{"compound": "stannite SnCdCu₂S₄", "method": "r2SCAN+rVV10", "shear modulus [GPa]": 25, "Young's modulus [GPa]": 67}
{"compound": "Ba₂SeS", "space_group": "R3̄m, #166", "method": "HSE06", "formation energy [eV/atom]": -2.30}
{"compound": "WSi₂N₄", "space_group": "P6₃/mmc, #194", "method": "r²SCAN", "formation energy [eV/atom]": -1.10}
{"compound": "AlZr₂Si₂", "space_group": "Immm, #71", "method": "r²SCAN", "volume [Å³/atom]": 17.2}
{"compound": "Mg8Mo16O31N", "space_group": "Cm", "method": "r2SCAN+U", "remark": "the magnetic order is undecided", "net magnetic moment [μB/atom]": 0.02}
{"compound": "(111) Pt₂Ca₂O₇ surface", "space_group": "Fd3̄m, #227", "method": "RPBE", "adsorption energy of Cl by RPBE [eV]": -0.38}
{"compound": "Li₂Si₆O₁₃", "space_group": "P2₁/c, #14", "method": "HSE06", "computed band gap [eV]": 7.17}
{"compound": "V₂Al₆ScBe₂CsO₁₈", "space_group": "R3̄m, #166", "system": "compare: mixture", "method": "RPBE", "volume in RPBE [Å³ per atom]": 12.78, "formation energy in RPBE [eV per atom]": -2.657}
{"compound": "ScSeS", "space_group": "P1̄, #2", "method": "r²SCAN", "density [g/cm³]": 4.02, "energy above competing phases [meV/atom]": 67, "cohesive energy [eV/atom]": 4.87}
{"compound": "MgAl2Te4", "space_group": "R-3m", "method": "r2SCAN+rVV10", "density [g/cm³]": 4.51, "energy above competing phases [meV/atom]": 32, "cohesive energy [eV/atom]": 3.42}
{"compound": "cubic ZrSrO₃", "method": "r²SCAN", "bulk modulus [GPa]": 166, "lab value": "ZrSrO3 (Pnma): bulk modulus = 157 GPa (powder, quoted from McKnight et al. and Knight and Bull)"}
{"compound": "Zn₂Mg₅O₇", "space_group": "Cmc2₁, #36", "method": "HSE06", "computed band gap [eV]": 4.37}
{"compound": "(010) FeAgSe₂ surface", "space_group": "Ibam, #72", "method": "the study of adsorption in HSE06+D4 (starting from r2SCAN's structures)", "adsorption energy of CO by HSE06+D4 [eV]": -0.16}
{"compound": "Mo₈Ni₇NaO₃₂", "space_group": "P1, #1", "method": "r²SCAN", "computed band gap [eV]": 0.51}
{"compound": "BiCuSc2Mo6O24", "space_group": "P21", "method": "r²SCAN", "bulk modulus [GPa]": 22}
{"compound": "W₅Nb₈Sn₄O₃₉", "space_group": "P4, #75", "method": "DD-RSH-CAM with spin-orbit coupling", "computed band gap [eV]": 2.65}
{"compound": "Ti₁₆Ge₈O₄₇Se", "space_group": "P1, #1", "system": "ISPIN = 1", "method": "HSE06", "computed band gap [eV]": 3.70}
{"compound": "Sr5O2(AsO3)(AsO4)", "space_group": "P21", "method": "HSE06", "formation energy [eV/atom]": -2.39}
{"compound": "Cu2Sb-type FeMnAs", "method": "r²SCAN", "bulk modulus [GPa]": 97}
{"compound": "(110) NbAs surface", "space_group": "I4₁md, #109", "method": "r2SCAN+rVV10", "surface energy [J/m2]": 2.26}
{"compound": "Cd₂PdBa", "space_group": "Cmcm, #63", "method": "r²SCAN", "density [g/cm³]": 7.39, "energy above competing phases [meV/atom]": -24, "cohesive energy [eV/atom]": 2.58, "states at Fermi level [per eV per atom]": 0.49}
{"compound": "SnGe4O(AsO4)6", "space_group": "R-3", "method": "r2SCAN+rVV10", "net magnetic moment [μB/atom]": 0.00}
{"compound": "Pt₄Ba", "space_group": "R3̄m, #166", "method": "r²SCAN", "bulk modulus [GPa]": 149}
{"compound": "RbTi2N3", "space_group": "P-3m1", "method": "r²SCAN", "net magnetic moment [μB/atom]": 0.00}
{"compound": "CsLaThGeS2", "space_group": "P3m1", "method": "r2SCAN+rVV10", "volume [Å³/atom]": 30.9}
{"compound": "Zn₂MgLi₄S₅", "space_group": "P4̄m2, #115", "method": "r²SCAN", "volume [Å³/atom]": 17.9}
{"compound": "AgNaCl₂", "space_group": "R3̄m, #166", "method": "r²SCAN", "volume [Å³/atom]": 21.6}
{"compound": "(110) GaIn₁₃MnMgLiAs₁₆ surface", "space_group": "C2, #5", "method": "r2SCAN+rVV10", "surface energy [J/m2]": 0.71}
{"compound": "Sr2Fe2GeO7", "space_group": "P21", "method": "r2SCAN+U", "volume [Å³/atom]": 14.9}
{"compound": "Sc3Zr4N8", "space_group": "C2/m", "system": "(111) surface", "method": "r²SCAN", "surface energy [J/m2]": 1.48}
{"compound": "BeSi₄O₉", "space_group": "C2, #5", "method": "HSE06 with spin-orbit coupling where it matters, at 300 K", "density-of-states mass of the electrons in HSE06 [mₑ]": 0.51}
{"compound": "K₂Si₂O₅", "space_group": "I4/m, #87", "method": "r²SCAN", "formation energy [eV/atom]": -2.71, "lab value": "K2Si2O5 (phase not stated): formation enthalpy = -593.5 kcal/mol (298 K, crystalline, from the elements)"}